crystal  symmetry  system  method  remark  result  observed
Nb5Mo4Cu  P4/mmm  (110) surface, 9.1 Å film  r²SCAN  -  surface formation energy 2.6 J/m2  -
Al₄SrBa  #216  -  vdW-DF2  -  mean density of states in a window of roughly ±0.4 eV centred on EF 0.543 states/eV per atom  -
TaSrNO₂  #99  P atom occupying a N lattice site (P_N), 1 in every 6 substituted  HSE06  doubtful: it includes the strain energy of another functional's geometry  substitutional energy 2.1 eV  -
Zn₂CaSrSi₂  #164  (112̄0) face, film 10.5 angstroms in thickness  GGA-PBEsol  -  ionization potential 3.2 eV  -
NbBiBa₂O₆  #87  neutral Nb monovacancy (V_Nb), cell size N_atoms = 40  TM  doubtful: a missing or small moment may come from starting with too little spin, or none  computed energy gap between occupied and unoccupied states 0.000 eV  -
MnP-type iridium monosilicide  -  (110) face, film 9.8 angstroms in thickness  HSE06  -  work function 4.9 eV  IrSi (Pnma): work function = 5.08 eV (photoemission in UHV)
SnCaSe₂  #123  -  vdW-DF3-opt2  -  volume 26 Å³ per atom  -
CrIr2Pd  R-3m  (11-20) surface, 6.7 Å film  r²SCAN  -  mean distance to the closest neighbouring atom 2.499 angstrom; slab thickness between the outermost nuclei 5.503 angstrom; min. internuclear distance 2.375 angstrom  -
ZrAg4  Immm  (001) surface, 7.3 Å film  SevenNet-0 (machine-learned potential)  -  surface formation energy 1.0 J/m2  -
ZnNiRuHf  #47  -  GGA-PBEsol  -  bulk elastic modulus 190 GPa  -
Ta4Nb4AsP7  Cm  -  HSE06  -  mean density of states in a window of roughly ±0.4 eV centred on EF 0.126 states/eV per atom  -
ScZr4Ru5  P4/mmm  (110) surface, 4.6 Å film  HSE06  doubtful: it includes the strain energy of another functional's geometry  surface formation energy 2.3 J/m2  -
Cu₄Mg₂Ca  -  (100) surface slab, thickness t ≈ 13 Å (ordered-cell indices), Ag substitution at the outermost Cu sites  MS-B86bl  -  work function 3.7 eV  -
AuBa₂O₂I  #166  (112̄0) face, film 4.3 angstroms in thickness  HSE06  -  ionization potential 4.4 eV  -
manganese distannide  #140  Ta atom occupying a Mn lattice site (Ta_Mn), 1 in every 8 substituted  r²SCAN  -  mean density of states in a window of roughly ±0.4 eV centred on EF 0.606 states/eV per atom; spin polarization P close to the Fermi level -25.40 %; net μ_spin per cell 21.93 μ_B; largest single-site spin moment (m_max) 3.702 μ_B  -
Ag₂S₃  #43  (010) face, film 12.3 angstroms in thickness  PBEsol+D3  -  electron affinity 4.0 eV  -
Cu2Sb-type MnAlGe  P4/nmm  neutral Mn vacancy, 24-atom cell, from the pure elements  GGA-PBEsol  -  defect formation enthalpy ΔHf 0.8 eV  -
In₂AgSbTe₂  #36  (010) face, film 11.8 angstroms in thickness  HISS  -  computed energy gap 1.5 eV  -
Ga3Al2P5  Imm2  (100) surface, 3.9 Å film  r²SCAN  -  ionization potential 6.0 eV  -
Mo₃Ta₄  #12  -  SevenNet-l3i5 (machine-learned potential)  without LO-TO splitting  highest Γ-point phonon frequency 199 cm^-1  -
SnNiNb  #216  (110) face, film 12.6 angstroms in thickness  r2SCAN+rVV10  -  mean density of states in a window of roughly ±0.2 eV centred on EF 0.584 states/eV per atom  -
Cr5BSi3  P63/mcm  Nb substituting for Cr (8-fold site), 1 in 20  GGA-PBEsol  -  mean density of states in a window of roughly ±0.4 eV centred on EF 0.966 states/eV per atom; spin polarization P close to the Fermi level -2.07 %; largest single-site spin moment (m_max) 0.507 μ_B  -
Nb₅TaAs₂P₄  #1  neutral As-on-Nb antisite (As_Nb) (site 5 of 5), pure-element reservoirs, 48-atom supercell  rev-vdW-DF2  doubtful: it includes the strain energy of another functional's geometry  defect formation enthalpy ΔHf 4.1 eV  -
Zn₂Cd₂Se₃Te  #5  I atom occupying a Te lattice site (I_Te), 1 in every 4 substituted  HSE06  doubtful: it includes the strain energy of another functional's geometry  substitutional energy 1.3 eV  -